Computed values

When HfTi₂NbO₈ in Cmmm is calculated with DFT-r2SCAN (remark: doubtful), the DOS near EF (about ±0.4 eV) is 0.285 states/eV per atom and the spin polarisation of the electronic states near the Fermi level is 66.90 %.
When Al₄N₃Sb in P3m1 is calculated with vdW-DF-cx (remark: doubtful: the cells may differ in a second way, such as a distortion that only some of them made, so their differences needn't come from the stated change), the DOS near EF (about ±0.4 eV) is 0.117 states/eV per atom.
When MgZn4O8 in F-43m (on the lattice of MgMn4O8) is calculated with DFT-PBE (remark: doubtful), the DOS near EF (about ±0.4 eV) is 1.133 states/eV per atom.
We ran rSCAN on Ca2RuO4 in Cmce and found that its DOS near EF (about ±0.4 eV) is 0.226 states/eV per atom, its spin polarisation of the electronic states near the Fermi level is -79.07 % and its largest on-site spin moment is 1.471 μB. Experiment gives Ca2RuO4 (Pbca) an ordered moment of 1.3 μB (for Ru, by neutron diffraction, on a powder).
We ran DFT-PBEsol on PbSi₇ in Pm and found that its DOS near EF (about ±0.4 eV) is 0.088 states/eV per atom.
When MgVPCl in P4/mmm (-2.25% biaxial strain parallel to (001)) is calculated with DFT-PBEsol (remark: doubtful), the DOS near EF (about ±0.4 eV) is 0.645 states/eV per atom.
When Au₂CuSn₃ in P-3m1 (+1.5% [0001] uniaxial strain) is calculated with DFT-PBEsol, the DOS near EF (about ±0.4 eV) is 0.347 states/eV per atom, the energy difference ΔE with respect to the unstrained lattice is 1.982 meV/atom and the tension-positive uniaxial stress is 1.980 GPa.
When LiZn in Cmmm is calculated with DFT-PBE, the DOS near EF (about ±0.4 eV) is 0.315 states/eV per atom.
We ran DFT-r2SCAN on HfTi₅Si₆ in Pmmm (P = 20 GPa) and found that its DOS near EF (about ±0.4 eV) is 0.464 states/eV per atom.
When Pt₃Cu₄Al₅ in Cmm2 is calculated with DFT-PBE, the DOS near EF (about ±0.4 eV) is 0.326 states/eV per atom.
When orthorhombic TiNiSi in Pnma is calculated with DFT-PBE, the DOS near EF (about ±0.4 eV) is 0.524 states/eV per atom.
We ran DFT-r2SCAN on WMo₃C₄ in P6₃/mmc ((0001) in-plane biaxial strain of +2.4%, no out-of-plane cell relaxation) and found that its DOS near EF (about ±0.4 eV) is 0.371 states/eV per atom, its energy difference ΔE with respect to the unstrained lattice is 27.97 meV/atom and its average in-plane normal stress (+ tensile, − compressive) is 16.91 GPa.
We ran DFT-PBEsol on Au₃InPd₄ in P-3m1 and found that its DOS near EF (about ±0.4 eV) is 0.581 states/eV per atom.
When HfSn₃Se₈ in Pm-3m (P = 8 GPa) is calculated with rSCAN, the DOS near EF (about ±0.4 eV) is 0.626 states/eV per atom.
We ran revPBE+D3(BJ) on Ag10Cu2Sn3Sb in Pm (+1.6% uniaxial strain along [010]) and found that its DOS near EF (about ±0.4 eV) is 0.263 states/eV per atom.
We ran DFT-PBE on Hf₃CN₂ in P6₃22 ((0001) in-plane biaxial strain of +2.4%, no out-of-plane cell relaxation) and found that its DOS near EF (about ±0.4 eV) is 0.291 states/eV per atom.
When Ru₂RhAl₃ in Pmmm is calculated with rev-vdW-DF2 (remark: doubtful), the DOS near EF (about ±0.4 eV) is 0.541 states/eV per atom.
When MnB₄ in Immm (in the ferromagnetic phase) is calculated with DFT-PBE, the DOS near EF (about ±0.4 eV) is 0.168 states/eV per atom, the spin polarisation of the electronic states near the Fermi level is -6.38 % and the largest on-site spin moment is 0.558 μB.
We ran DFT-r2SCAN on BaFe₂P₂I₂ in Immm (nonmagnetic calculation) and found that its DOS near EF (about ±0.4 eV) is 0.659 states/eV per atom.
We ran DFT-PBEsol on Na₂Mn₃VO₈ in R-3m (P = 4 GPa) and found that its DOS near EF (about ±0.4 eV) is 0.503 states/eV per atom, its spin polarisation of the electronic states near the Fermi level is 0.02 % and its largest on-site spin moment is 2.616 μB.
We ran PBE+D3(BJ) on SnZnO₂ in P4mm and found that its DOS near EF (about ±0.4 eV) is 0.121 states/eV per atom.
When RuCo₂NiSi₈ in P4/mmm (P = 8 GPa) is calculated with DFT (LDA), the DOS near EF (about ±0.4 eV) is 0.336 states/eV per atom.
When TiNbO₄ in Pmma (uniaxial ε_[010] = -2.25%, ε⊥ = 0) is calculated with DFT-PBEsol (remark: doubtful: the average over energy may be far from the value at the Fermi level itself, and can even change the other way), the DOS near EF (about ±0.4 eV) is 0.593 states/eV per atom.
When Ta₂NbWS₈ in P2/m is calculated with DFT-PBE, the DOS near EF (about ±0.4 eV) is 0.558 states/eV per atom.
We ran DFT-PBEsol on Ta₂P₃ in Pnma and found that its DOS near EF (about ±0.4 eV) is 0.426 states/eV per atom.
When Ge4Si5C5 in Cm is calculated with DFT (LDA), the DOS near EF (about ±0.4 eV) is 0.104 states/eV per atom.
We ran DFT-PBEsol on Ga₃N₂Sb in P3m1 and found that its DOS near EF (about ±0.4 eV) is 0.221 states/eV per atom.
When HfVAlC in P3m1 (P3m1 order with 50% unlike pairs) is calculated with optB88-vdW, the DOS near EF (about ±0.4 eV) is 0.513 states/eV per atom.
When Mo in I4/mmm is calculated with DFT (LDA), the DOS near EF (about ±0.4 eV) is 0.938 states/eV per atom.
We ran DFT-PBEsol on Pd₄Ni₃ in R-3m (in the ferromagnetic phase) and found that its DOS near EF (about ±0.4 eV) is 1.473 states/eV per atom, its spin polarisation of the electronic states near the Fermi level is -52.95 % and its largest on-site spin moment is 0.871 μB.
We ran DFT-PBE on Ta₇WC₆Si₂ in Cm (+0.8% [001] uniaxial strain) and found that its DOS near EF (about ±0.4 eV) is 0.385 states/eV per atom, its energy difference ΔE with respect to the unstrained lattice is 0.459 meV/atom and its tension-positive uniaxial stress is 1.402 GPa.
When Nb₂WVS₈ in P3m1 is calculated with rSCAN, the DOS near EF (about ±0.4 eV) is 0.399 states/eV per atom, the spin polarisation of the electronic states near the Fermi level is -0.57 % and the largest on-site spin moment is 1.036 μB.